Relaxed structures from a DFT study of Ru on Dy's site in Dy2O3 (Ia-3)

They can include metastable forms and reference structures, such as a clean host or a free molecule. Learned potentials proposed many of the starting structures, and made any amorphous part.

A periodic cell (Dy31O48Ru, charge +3, net moment 2 μB), relaxed in HSE06 with forces of up to 0.11 eV/Å left:
80
Lattice="0 0 -10.5989 0 10.5989 0 10.5989 0 0" pbc="T T T"
Dy 7.942 2.288 -10.562
Dy 2.665 3.009 -10.534
O 9.307 9.401 -9.872
O 3.822 1.378 -9.571
O 6.828 3.917 -9.563
O 1.496 6.736 -9.564
O 9.809 1.311 -9.37
O 6.351 6.821 -9.251
O 1.214 9.864 -9.326
O 1.036 3.84 -9.221
O 4.151 9.105 -9.238
O 6.722 1.039 -9.101
O 3.92 4.25 -9.1
O 9.236 6.451 -9.102
Dy 5.321 2.666 -8.281
Dy 0.033 7.947 -8.322
Dy 3.003 0.066 -7.93
Dy 2.316 5.326 -7.936
Dy 7.617 5.326 -7.945
Dy 8.313 10.589 -7.941
Dy 0.058 2.66 -7.607
Dy 5.273 7.948 -7.623
O 1.378 1.035 -6.764
O 9.246 4.248 -6.822
O 3.916 6.358 -6.787
O 9.562 9.108 -6.75
O 6.682 9.566 -6.834
O 4.245 1.502 -6.68
O 6.356 3.815 -6.685
O 1.025 6.835 -6.695
O 9.101 1.367 -6.43
O 1.5 3.922 -6.351
O 6.782 6.683 -6.361
O 3.777 9.247 -6.353
Dy 5.298 0 -5.302
Dy 10.598 -0.001 -5.302
Dy 2.66 2.316 -5.27
Dy 7.944 2.983 -5.324
Dy 5.298 5.299 -5.302
Dy 10.598 5.299 -5.302
Dy 2.652 7.615 -5.28
Dy 7.936 8.282 -5.334
O 6.82 1.351 -4.251
O 9.097 6.676 -4.253
O 3.815 3.915 -4.243
O 1.496 9.231 -4.173
O 1.034 1.49 -3.854
O 9.571 3.763 -3.909
O 4.24 6.784 -3.919
O 6.351 9.096 -3.924
O 3.914 1.031 -3.77
O 6.681 4.24 -3.817
O 1.351 6.35 -3.782
O 9.218 9.563 -3.84
Dy 5.322 2.65 -2.981
Dy 10.539 7.938 -2.997
Dy 2.284 0.01 -2.663
Dy 2.979 5.272 -2.659
Dy 8.281 5.273 -2.667
Dy 7.593 10.532 -2.674
Dy 10.564 2.651 -2.282
Dy 5.276 7.932 -2.322
O 1.36 4.148 -1.501
O 6.676 6.348 -1.504
O 3.874 9.559 -1.503
O 6.446 1.493 -1.366
O 4.246 3.777 -1.352
O 9.561 6.758 -1.383
O 9.382 0.735 -1.278
O 0.787 9.287 -1.234
O 9.101 3.862 -1.04
O 3.768 6.681 -1.041
O 6.775 9.22 -1.032
O 1.289 1.197 -0.732
Dy 7.932 7.589 -0.07
Dy 5.298 0 -0.003
Ru 10.598 0 -0.002
Dy 5.298 5.299 -0.003
Dy 10.597 5.299 -0.003
Dy 2.654 8.31 -0.042

A periodic cell (Dy31O48Ru, charge +2, net moment 3 μB), relaxed in HSE06:
80
Lattice="0 0 -10.5989 0 10.5989 0 10.5989 0 0" pbc="T T T"
Dy 7.965 2.271 -10.571
Dy 2.651 2.986 -10.551
O 9.287 9.358 -9.798
O 3.83 1.378 -9.561
O 6.826 3.916 -9.565
O 1.494 6.726 -9.566
O 9.796 1.31 -9.361
O 1.239 9.794 -9.289
O 1.039 3.831 -9.223
O 6.353 6.819 -9.249
O 4.169 9.104 -9.241
O 6.724 1.035 -9.106
O 3.92 4.245 -9.103
O 9.236 6.428 -9.108
Dy 5.325 2.658 -8.287
Dy 0.029 7.965 -8.329
Dy 7.621 5.319 -7.955
Dy 8.325 10.568 -7.969
Dy 2.985 0.05 -7.949
Dy 2.313 5.327 -7.943
Dy 0.049 2.652 -7.615
Dy 5.277 7.952 -7.625
O 1.377 1.04 -6.77
O 9.245 4.244 -6.822
O 3.919 6.358 -6.787
O 6.682 9.562 -6.83
O 4.244 1.498 -6.68
O 6.357 3.814 -6.681
O 1.035 6.827 -6.685
O 9.562 9.103 -6.728
O 9.103 1.36 -6.431
O 1.498 3.921 -6.356
O 6.784 6.679 -6.362
O 3.778 9.246 -6.357
Dy -0.001 0 -5.302
Dy 5.298 0 -5.302
Dy 2.657 2.314 -5.274
Dy 7.951 2.976 -5.322
Dy -0.001 5.299 -5.302
Dy 5.299 5.299 -5.301
Dy 2.646 7.622 -5.282
Dy 7.938 8.284 -5.328
O 6.819 1.352 -4.247
O 3.813 3.92 -4.242
O 9.099 6.677 -4.248
O 1.493 9.238 -4.172
O 1.034 1.495 -3.876
O 9.561 3.771 -3.919
O 4.239 6.785 -3.922
O 6.352 9.1 -3.924
O 3.915 1.036 -3.773
O 6.678 4.239 -3.816
O 1.352 6.354 -3.782
O 9.219 9.559 -3.834
Dy 5.318 2.646 -2.979
Dy 10.547 7.946 -2.989
Dy 8.283 5.272 -2.661
Dy 7.611 10.548 -2.654
Dy 2.271 0.03 -2.635
Dy 2.975 5.278 -2.649
Dy 10.568 2.633 -2.275
Dy 5.271 7.94 -2.317
O 1.36 4.17 -1.496
O 6.676 6.353 -1.501
O 3.872 9.563 -1.499
O 6.427 1.494 -1.363
O 4.244 3.779 -1.355
O 9.558 6.767 -1.381
O 9.357 0.805 -1.315
O 0.801 9.287 -1.243
O 9.102 3.873 -1.038
O 3.77 6.683 -1.039
O 6.766 9.22 -1.042
O 1.31 1.24 -0.806
Dy 7.945 7.613 -0.053
Dy 5.298 0 -0.003
Ru 10.598 0 -0.003
Dy 5.298 5.299 -0.002
Dy 10.597 5.299 -0.002
Dy 2.632 8.327 -0.032

A periodic cell (Dy31O48Ru, charge +1, net moment 2 μB), relaxed in HSE06:
80
Lattice="0 0 -10.5989 0 10.5989 0 10.5989 0 0" pbc="T T T"
Dy 7.981 2.263 -10.572
Dy 2.636 2.973 -10.566
O 9.253 9.331 -9.734
O 3.825 1.375 -9.56
O 6.821 3.919 -9.561
O 1.497 6.709 -9.567
O 9.724 1.35 -9.329
O 1.268 9.729 -9.255
O 1.04 3.827 -9.225
O 6.354 6.82 -9.246
O 4.189 9.105 -9.239
O 6.707 1.034 -9.103
O 3.92 4.245 -9.103
O 9.235 6.41 -9.107
Dy 5.319 2.655 -8.29
Dy 0.028 7.982 -8.338
Dy 2.971 0.034 -7.964
Dy 7.619 5.315 -7.957
Dy 8.334 10.573 -7.985
Dy 2.309 5.32 -7.946
Dy 0.033 2.637 -7.628
Dy 5.281 7.954 -7.623
O 1.375 1.042 -6.774
O 9.242 4.244 -6.822
O 3.921 6.354 -6.791
O 6.679 9.558 -6.826
O 4.244 1.498 -6.679
O 6.354 3.81 -6.679
O 1.038 6.822 -6.683
O 9.562 9.101 -6.713
O 9.104 1.362 -6.41
O 1.498 3.922 -6.355
O 6.787 6.676 -6.358
O 3.779 9.243 -6.357
Dy -0.001 -0.001 -5.302
Dy 5.298 0 -5.302
Dy 2.654 2.311 -5.281
Dy 7.953 2.979 -5.319
Dy 5.299 5.3 -5.301
Dy 10.598 5.298 -5.302
Dy 2.643 7.62 -5.286
Dy 7.942 8.287 -5.322
O 6.819 1.355 -4.246
O 3.809 3.922 -4.246
O 9.099 6.676 -4.25
O 1.493 9.236 -4.194
O 1.034 1.497 -3.891
O 9.557 3.775 -3.921
O 4.242 6.788 -3.925
O 6.351 9.101 -3.925
O 3.917 1.04 -3.779
O 6.675 4.243 -3.812
O 1.355 6.355 -3.782
O 9.222 9.557 -3.83
Dy 5.314 2.643 -2.981
Dy 10.562 7.961 -2.975
Dy 8.287 5.28 -2.658
Dy 2.262 0.026 -2.619
Dy 2.977 5.282 -2.647
Dy 7.625 10.563 -2.64
Dy 10.569 2.616 -2.266
Dy 5.279 7.943 -2.314
O 1.361 4.189 -1.496
O 6.676 6.352 -1.5
O 3.889 9.563 -1.501
O 6.408 1.493 -1.365
O 4.243 3.779 -1.358
O 9.556 6.771 -1.378
O 9.328 0.87 -1.349
O 0.872 9.248 -1.275
O 9.099 3.889 -1.037
O 3.775 6.68 -1.044
O 6.771 9.223 -1.044
O 1.343 1.267 -0.87
Ru -0.001 0.001 -0.002
Dy 5.298 0 -0.003
Dy 5.298 5.299 -0.002
Dy 10.597 5.299 -0.002
Dy 7.961 7.626 -0.039
Dy 2.616 8.335 -0.031

A periodic cell (Dy31O48Ru, net moment 1 μB), relaxed in HSE06:
80
Lattice="0 0 -10.5989 0 10.5989 0 10.5989 0 0" pbc="T T T"
Dy 7.992 2.255 -10.58
Dy 2.629 2.964 -10.582
O 9.208 9.301 -9.698
O 3.822 1.375 -9.562
O 6.815 3.919 -9.564
O 1.498 6.697 -9.572
O 9.637 1.431 -9.271
O 1.046 3.825 -9.228
O 6.354 6.813 -9.249
O 4.214 9.106 -9.24
O 1.303 9.684 -9.225
O 6.689 1.031 -9.105
O 3.923 4.247 -9.107
O 9.235 6.386 -9.114
Dy 0.022 7.997 -8.356
Dy 5.313 2.651 -8.297
Dy 2.967 0.021 -7.978
Dy 2.307 5.315 -7.952
Dy 7.617 5.308 -7.964
Dy 8.344 10.584 -8.006
Dy 0.018 2.628 -7.636
Dy 5.292 7.958 -7.627
O 1.376 1.042 -6.78
O 9.237 4.244 -6.82
O 3.927 6.351 -6.801
O 6.679 9.557 -6.824
O 4.247 1.497 -6.68
O 6.353 3.803 -6.68
O 1.038 6.819 -6.691
O 9.565 9.101 -6.713
O 9.105 1.361 -6.381
O 1.505 3.929 -6.351
O 6.791 6.67 -6.361
O 3.783 9.236 -6.364
Dy 2.65 2.303 -5.286
Dy 7.957 2.977 -5.314
Dy 5.298 5.296 -5.307
Dy 10.598 5.297 -5.307
Dy 2.641 7.614 -5.299
Dy 7.947 8.288 -5.329
Dy 0 10.596 -5.306
Dy 5.299 10.595 -5.306
O 6.814 1.355 -4.251
O 3.806 3.922 -4.252
O 9.091 6.663 -4.263
O 1.492 9.231 -4.234
O 1.034 1.492 -3.9
O 9.561 3.774 -3.923
O 4.245 6.788 -3.934
O 6.351 9.094 -3.933
O 3.919 1.036 -3.789
O 6.671 4.242 -3.814
O 1.361 6.347 -3.795
O 9.222 9.548 -3.833
Dy 5.309 2.635 -2.987
Dy 10.581 7.962 -2.978
Dy 8.29 5.276 -2.661
Dy 2.253 0.007 -2.608
Dy 2.981 5.285 -2.649
Dy 7.63 10.572 -2.637
Dy 10.574 2.594 -2.258
Dy 5.283 7.942 -2.317
O 1.363 4.205 -1.501
O 6.674 6.345 -1.508
O 3.91 9.563 -1.51
O 9.294 0.908 -1.39
O 6.383 1.485 -1.374
O 4.243 3.778 -1.366
O 9.55 6.768 -1.387
O 0.963 9.159 -1.345
O 6.776 9.217 -1.053
O 9.102 3.896 -1.041
O 3.784 6.673 -1.05
O 1.388 1.29 -0.915
Dy 0 5.297 -0.008
Dy 5.3 5.295 -0.009
Dy 7.969 7.628 -0.031
Dy 2.605 8.336 -0.037
Ru 0 10.595 -0.007
Dy 5.298 10.594 -0.007

A periodic cell (Dy31O48Ru, charge -1), relaxed in HSE06:
80
Lattice="0 0 -10.5989 0 10.5989 0 10.5989 0 0" pbc="T T T"
Dy 8.007 2.251 -10.591
Dy 2.624 2.964 -10.585
O 3.823 1.379 -9.552
O 6.811 3.92 -9.563
O 1.496 6.684 -9.568
O 9.127 9.241 -9.602
O 9.599 1.47 -9.244
O 1.048 3.824 -9.223
O 6.351 6.808 -9.24
O 4.241 9.111 -9.231
O 6.683 1.034 -9.105
O 3.933 4.259 -9.092
O 9.227 6.355 -9.115
O 1.356 9.6 -9.131
Dy 0.008 8.008 -8.35
Dy 5.313 2.649 -8.298
Dy 2.963 0.016 -7.977
Dy 2.302 5.314 -7.952
Dy 7.617 5.302 -7.965
Dy 8.344 10.588 -8.011
Dy 0.016 2.624 -7.637
Dy 5.299 7.964 -7.621
O 1.378 1.048 -6.777
O 9.235 4.246 -6.811
O 3.928 6.355 -6.799
O 6.678 9.562 -6.813
O 4.257 1.509 -6.667
O 6.353 3.803 -6.672
O 1.036 6.812 -6.682
O 9.566 9.103 -6.687
O 9.111 1.369 -6.36
O 6.793 6.669 -6.355
O 3.789 9.236 -6.355
O 1.508 3.933 -6.343
Dy 5.298 0 -5.301
Dy 10.597 0 -5.301
Dy 2.647 2.304 -5.286
Dy 7.962 2.979 -5.304
Dy 0 5.299 -5.302
Dy 5.296 5.298 -5.303
Dy 2.634 7.617 -5.299
Dy 7.949 8.295 -5.319
O 9.088 6.664 -4.26
O 6.808 1.361 -4.249
O 3.802 3.929 -4.248
O 1.485 9.229 -4.246
O 1.031 1.496 -3.917
O 9.559 3.787 -3.923
O 4.245 6.795 -3.932
O 6.34 9.088 -3.936
O 3.918 1.037 -3.789
O 6.669 4.246 -3.807
O 1.361 6.352 -3.792
O 9.219 9.548 -3.826
Dy 5.3 2.635 -2.984
Dy 10.583 7.973 -2.966
Dy 2.25 0.009 -2.593
Dy 2.98 5.297 -2.638
Dy 8.294 5.282 -2.65
Dy 7.634 10.584 -2.628
Dy 10.588 2.591 -2.255
Dy 5.281 7.95 -2.305
O 9.24 1 -1.474
O 1.369 4.243 -1.489
O 6.664 6.341 -1.513
O 3.914 9.567 -1.498
O 6.354 1.486 -1.372
O 4.245 3.789 -1.365
O 9.547 6.775 -1.381
O 0.998 9.127 -1.36
O 6.774 9.22 -1.053
O 1.469 1.357 -1.001
O 9.102 3.914 -1.034
O 3.785 6.678 -1.04
Dy 5.299 -0.001 -0.001
Ru 10.597 0 -0.002
Dy 0 5.3 -0.003
Dy 5.299 5.298 -0.003
Dy 7.972 7.635 -0.017
Dy 2.589 8.346 -0.014

A periodic cell (Dy31O48Ru, charge -2, net moment 3 μB), relaxed in HSE06 with forces of up to 0.18 eV/Å left:
80
Lattice="0 0 -10.5989 0 10.5989 0 10.5989 0 0" pbc="T T T"
Dy 7.95 7.617 -10.585
Dy 5.319 10.591 -10.592
Dy 2.604 2.959 -10.548
Ru 0.46 0.529 -10.094
O 3.86 1.385 -9.552
O 6.794 3.927 -9.567
O 1.496 6.689 -9.551
O 8.911 9.111 -9.37
O 9.461 1.596 -9.209
O 1.033 3.872 -9.206
O 6.327 6.778 -9.227
O 4.277 9.121 -9.212
O 6.674 1.051 -9.103
O 3.928 4.259 -9.078
O 9.228 6.304 -9.103
O 1.407 9.511 -9.062
Dy 5.319 2.649 -8.298
Dy 10.557 7.995 -8.324
Dy 2.978 0.041 -7.969
Dy 8.292 0.009 -7.965
Dy 2.296 5.325 -7.954
Dy 7.619 5.28 -7.961
Dy 0.06 2.594 -7.632
Dy 5.31 7.963 -7.612
O 9.239 4.233 -6.809
O 3.939 6.35 -6.798
O 6.671 9.566 -6.787
O 1.405 1.028 -6.715
O 4.265 1.516 -6.663
O 6.354 3.799 -6.66
O 1.029 6.804 -6.681
O 9.575 9.104 -6.631
O 6.807 6.665 -6.35
O 3.798 9.231 -6.353
O 9.131 1.381 -6.327
O 1.52 3.928 -6.343
Dy 10.594 0.001 -5.275
Dy 2.649 2.298 -5.271
Dy 7.971 2.983 -5.295
Dy 5.304 5.301 -5.295
Dy 10.594 5.294 -5.321
Dy 2.637 7.609 -5.314
Dy 7.958 8.294 -5.3
Dy 5.29 10.593 -5.296
O 6.788 1.367 -4.268
O 9.086 6.651 -4.278
O 1.49 9.22 -4.304
O 3.803 3.938 -4.245
O 1.043 1.497 -3.924
O 9.566 3.811 -3.932
O 4.249 6.801 -3.932
O 6.33 9.08 -3.946
O 3.924 1.029 -3.8
O 6.669 4.245 -3.796
O 1.37 6.323 -3.821
O 9.218 9.534 -3.79
Dy 5.281 2.636 -2.984
Dy 0.015 7.951 -2.979
Dy 7.624 0.009 -2.639
Dy 2.984 5.302 -2.63
Dy 8.294 5.302 -2.648
Dy 2.283 10.554 -2.618
Dy 0.007 2.632 -2.301
Dy 5.301 7.951 -2.305
O 9.118 1.216 -1.659
O 1.38 4.281 -1.47
O 6.65 6.322 -1.515
O 1.217 8.928 -1.485
O 3.971 9.57 -1.497
O 6.292 1.486 -1.377
O 4.241 3.79 -1.362
O 9.534 6.809 -1.382
O 1.592 1.418 -1.146
O 6.805 9.215 -1.059
O 9.099 3.976 -1.03
O 3.81 6.667 -1.037
Dy 7.964 2.297 -0.055
Dy 0.003 5.324 -0.005
Dy 5.29 5.284 -0.002
Dy 2.636 8.3 -0.003

A periodic cell (Dy31O48Ru, charge -3, net moment 2 μB), relaxed in HSE06:
80
Lattice="0 0 -10.5989 0 10.5989 0 10.5989 0 0" pbc="T T T"
Dy 7.931 7.607 -10.588
Dy 2.622 8.312 -10.588
Dy 5.337 10.586 -10.593
Dy 2.548 2.92 -10.476
Ru 0.626 0.658 -9.966
O 3.953 1.416 -9.588
O 6.8 3.922 -9.577
O 1.491 6.698 -9.553
O 8.876 9.084 -9.358
O 9.44 1.597 -9.19
O 1.008 3.959 -9.178
O 6.309 6.776 -9.23
O 4.274 9.143 -9.217
O 6.694 1.046 -9.11
O 3.923 4.259 -9.063
O 9.215 6.299 -9.121
O 1.404 9.451 -9.012
Dy 5.337 2.65 -8.303
Dy 10.541 7.996 -8.316
Dy 8.308 0.014 -7.975
Dy 2.919 0.12 -8.05
Dy 7.617 5.279 -7.965
Dy 2.294 5.339 -7.948
Dy 0.121 2.552 -7.677
Dy 5.295 7.986 -7.617
O 9.231 4.247 -6.808
O 3.942 6.362 -6.793
O 6.67 9.574 -6.792
O 4.258 1.536 -6.676
O 6.362 3.806 -6.657
O 1.022 6.802 -6.677
O 1.417 1.009 -6.645
O 9.57 9.106 -6.619
O 6.797 6.67 -6.356
O 3.788 9.232 -6.353
O 9.144 1.382 -6.323
O 1.536 3.924 -6.339
Dy 10.585 0.007 -5.26
Dy 2.651 2.295 -5.263
Dy 7.987 2.981 -5.302
Dy 5.301 5.301 -5.297
Dy 10.597 5.274 -5.333
Dy 2.635 7.617 -5.319
Dy 7.946 8.291 -5.306
Dy 5.266 10.597 -5.326
O 6.776 1.367 -4.291
O 9.077 6.637 -4.291
O 1.475 9.213 -4.304
O 3.806 3.941 -4.237
O 6.308 9.077 -3.962
O 1.048 1.49 -3.903
O 9.577 3.806 -3.927
O 4.243 6.796 -3.928
O 3.922 1.022 -3.801
O 6.67 4.242 -3.801
O 1.368 6.308 -3.822
O 9.205 9.517 -3.788
Dy 5.278 2.633 -2.981
Dy 0.009 7.931 -2.993
Dy 7.606 0.009 -2.668
Dy 8.292 5.292 -2.652
Dy 2.981 5.295 -2.612
Dy 2.289 10.537 -2.609
Dy 0.015 2.62 -2.287
Dy 5.295 7.945 -2.307
O 9.083 1.239 -1.721
O 1.382 4.272 -1.453
O 6.639 6.307 -1.52
O 1.242 8.876 -1.519
O 3.982 9.568 -1.496
O 6.297 1.476 -1.384
O 4.247 3.79 -1.367
O 9.517 6.812 -1.393
O 1.606 1.4 -1.156
O 6.812 9.206 -1.081
O 9.106 3.981 -1.028
O 3.807 6.669 -1.024
Dy 7.992 2.286 -0.059
Dy 0.006 5.339 -0.012
Dy 5.274 5.266 -0.001

A periodic cell (Dy31O48Ru, charge -4, net moment 1 μB), relaxed in HSE06 with forces of up to 0.16 eV/Å left:
80
Lattice="0 0 -10.5989 0 10.5989 0 10.5989 0 0" pbc="T T T"
Dy 5.264 5.281 -10.594
Dy 7.932 7.606 -10.591
Dy 2.585 2.938 -10.48
Dy 2.594 8.366 -10.544
Ru 1.217 0.329 -10.222
O 4.043 1.507 -9.604
O 6.795 3.924 -9.582
O 1.476 6.682 -9.546
O 8.879 9.07 -9.353
O 1.016 3.924 -9.199
O 6.319 6.769 -9.224
O 4.316 9.135 -9.217
O 6.668 0.993 -9.13
O 9.307 1.69 -9.107
O 9.197 6.267 -9.137
O 3.941 4.282 -9.04
O 1.369 9.382 -8.839
Dy 5.374 2.643 -8.3
Dy 10.507 7.945 -8.278
Dy 2.946 0.136 -8.103
Dy 8.306 0.024 -7.995
Dy 2.288 5.33 -7.953
Dy 7.621 5.262 -7.966
Dy 0.094 2.521 -7.725
Dy 5.297 7.987 -7.612
O 9.245 4.228 -6.814
O 3.937 6.349 -6.797
O 6.666 9.572 -6.783
O 1.413 1.007 -6.687
O 4.263 1.547 -6.672
O 1.015 6.773 -6.664
O 6.379 3.808 -6.643
O 9.546 9.082 -6.61
O 6.796 6.66 -6.359
O 9.14 1.358 -6.292
O 1.536 3.913 -6.349
O 3.807 9.21 -6.335
Dy 2.628 2.276 -5.267
Dy 7.99 2.965 -5.304
Dy 0.004 5.244 -5.335
Dy 5.296 5.291 -5.301
Dy 2.634 7.61 -5.33
Dy 7.934 8.287 -5.305
Dy 0.001 10.587 -5.284
Dy 5.251 10.592 -5.325
O 6.762 1.368 -4.291
O 9.063 6.613 -4.305
O 1.474 9.196 -4.309
O 3.791 3.936 -4.248
O 6.308 9.077 -3.964
O 1.016 1.475 -3.923
O 9.563 3.8 -3.929
O 4.244 6.79 -3.939
O 3.899 1.013 -3.8
O 6.659 4.234 -3.801
O 1.369 6.291 -3.84
O 9.201 9.512 -3.795
Dy 5.258 2.626 -2.989
Dy 10.592 7.907 -3.029
Dy 7.601 0.007 -2.668
Dy 8.28 5.283 -2.652
Dy 2.982 5.305 -2.607
Dy 2.271 10.504 -2.57
Dy 0.008 2.626 -2.296
Dy 5.298 7.932 -2.315
O 9.08 1.24 -1.73
O 4.004 9.534 -1.568
O 1.37 4.311 -1.471
O 6.642 6.295 -1.511
O 1.227 8.786 -1.549
O 6.282 1.468 -1.409
O 4.255 3.806 -1.374
O 9.505 6.802 -1.407
O 1.655 1.513 -1.238
O 6.815 9.202 -1.084
O 9.102 3.976 -1.038
O 3.81 6.68 -1.024
Dy 7.984 2.281 -0.057
Dy 0.009 5.34 -0.023
Dy 5.29 10.595 -0.028

A periodic cell (Dy31O48Ru, charge -5), relaxed in HSE06:
80
Lattice="0 0 -10.5989 0 10.5989 0 10.5989 0 0" pbc="T T T"
Dy 5.241 5.265 -10.585
Dy 7.912 7.596 -10.587
Dy 2.555 2.854 -10.464
Dy 2.604 8.393 -10.521
Ru 1.326 0.283 -10.255
O 4.104 1.557 -9.583
O 6.796 3.923 -9.578
O 1.47 6.672 -9.556
O 8.848 9.049 -9.341
O 1.008 3.926 -9.208
O 6.311 6.752 -9.214
O 4.372 9.115 -9.22
O 6.671 0.979 -9.144
O 9.285 1.721 -9.103
O 9.192 6.261 -9.144
O 3.947 4.287 -9.019
O 1.433 9.319 -8.766
Dy 5.393 2.643 -8.284
Dy 10.512 7.958 -8.29
Dy 2.95 0.15 -8.14
Dy 8.313 0.027 -8.01
Dy 2.286 5.323 -7.967
Dy 7.628 5.263 -7.97
Dy 0.13 2.489 -7.752
Dy 5.308 7.993 -7.601
O 9.252 4.231 -6.82
O 3.933 6.352 -6.799
O 6.675 9.587 -6.774
O 1.429 0.99 -6.675
O 1.012 6.773 -6.666
O 4.292 1.555 -6.648
O 6.398 3.82 -6.633
O 9.554 9.084 -6.611
O 1.537 3.911 -6.351
O 6.806 6.662 -6.352
O 9.151 1.354 -6.295
O 3.828 9.196 -6.314
Dy 2.63 2.269 -5.268
Dy 8.001 2.963 -5.311
Dy 0.005 5.249 -5.343
Dy 5.289 5.289 -5.31
Dy 2.63 7.618 -5.327
Dy 7.947 8.298 -5.31
Dy 0.019 10.584 -5.278
Dy 5.242 10.587 -5.312
O 6.768 1.367 -4.295
O 3.789 3.94 -4.254
O 9.071 6.629 -4.302
O 1.483 9.197 -4.279
O 6.319 9.063 -3.966
O 0.996 1.499 -3.945
O 9.545 3.823 -3.948
O 4.244 6.781 -3.95
O 3.898 1.028 -3.785
O 6.658 4.244 -3.807
O 1.368 6.301 -3.839
O 9.203 9.515 -3.789
Dy 5.261 2.633 -2.997
Dy 0.005 7.923 -3.01
Dy 8.279 5.292 -2.655
Dy 7.586 10.597 -2.662
Dy 2.975 5.297 -2.599
Dy 2.263 10.533 -2.501
Dy 10.571 2.642 -2.305
Dy 5.301 7.908 -2.325
O 9.05 1.245 -1.738
O 4.023 9.496 -1.628
O 1.341 4.338 -1.499
O 6.64 6.275 -1.504
O 1.174 8.833 -1.491
O 6.265 1.464 -1.422
O 4.254 3.795 -1.383
O 9.492 6.809 -1.408
O 1.569 1.577 -1.296
O 6.805 9.194 -1.086
O 9.076 3.981 -1.044
O 3.809 6.667 -1.031
Dy 7.963 2.271 -0.06
Dy 5.227 0.004 -0.05
Dy 0.01 5.338 -0.029

A periodic cell (Dy31O48Ru, charge -2, net moment 1 μB), relaxed in HSE06 with forces of up to 0.10 eV/Å left:
80
Lattice="0 0 -10.5989 0 10.5989 0 10.5989 0 0" pbc="T T T"
Ru 10.596 0.015 -10.585
Dy 2.612 2.944 -10.591
O 3.813 1.376 -9.552
O 6.777 3.932 -9.567
O 1.496 6.661 -9.569
O 9.068 9.247 -9.551
O 1.052 3.821 -9.219
O 6.357 6.806 -9.243
O 4.282 9.116 -9.222
O 6.629 1.024 -9.108
O 9.325 1.762 -9.062
O 3.926 4.255 -9.101
O 9.229 6.348 -9.122
O 1.4 9.545 -9.126
Dy 0 8.03 -8.363
Dy 5.3 2.643 -8.298
Dy 2.956 0.007 -7.992
Dy 8.336 0.05 -8.012
Dy 2.302 5.309 -7.96
Dy 7.62 5.287 -7.974
Dy 0.006 2.643 -7.613
Dy 5.315 7.968 -7.62
O 1.38 1.046 -6.782
O 9.228 4.265 -6.786
O 3.94 6.346 -6.816
O 6.686 9.571 -6.811
O 4.255 1.509 -6.665
O 6.35 3.799 -6.673
O 1.031 6.809 -6.699
O 9.565 9.11 -6.691
O 6.803 6.664 -6.362
O 3.803 9.229 -6.365
O 9.117 1.374 -6.286
O 1.525 3.946 -6.328
Dy 2.641 2.29 -5.284
Dy 7.963 2.984 -5.29
Dy -0.001 5.294 -5.309
Dy 5.299 5.297 -5.309
Dy 2.637 7.607 -5.326
Dy 7.959 8.301 -5.33
Dy 5.298 10.595 -5.308
Dy 10.598 10.593 -5.307
O 6.795 1.364 -4.251
O 3.797 3.929 -4.252
O 9.072 6.642 -4.288
O 1.483 9.217 -4.33
O 6.345 9.084 -3.95
O 1.032 1.48 -3.922
O 9.567 3.781 -3.915
O 4.248 6.792 -3.941
O 3.913 1.02 -3.805
O 6.656 4.244 -3.799
O 1.371 6.323 -3.832
O 9.217 9.545 -3.826
Dy 5.28 2.622 -2.991
Dy 10.594 7.944 -3.009
Dy 8.293 5.281 -2.656
Dy 2.977 5.303 -2.641
Dy 2.265 10.542 -2.603
Dy 7.638 10.587 -2.623
Dy 5.299 7.95 -2.319
Dy -0.001 2.562 -2.249
O 1.276 8.826 -1.559
O 9.196 1.049 -1.487
O 1.369 4.244 -1.49
O 6.671 6.338 -1.513
O 3.97 9.567 -1.507
O 6.315 1.477 -1.391
O 4.239 3.788 -1.369
O 9.545 6.773 -1.396
O 1.53 1.342 -1.063
O 6.787 9.214 -1.062
O 9.101 3.934 -1.047
O 3.822 6.661 -1.047
Dy 7.966 2.294 -0.012
Dy 5.299 5.295 -0.006
Dy 10.598 5.296 -0.006
Dy 7.983 7.643 -0.02
Dy 2.63 8.3 -0.005
Dy 5.298 10.596 -0.009
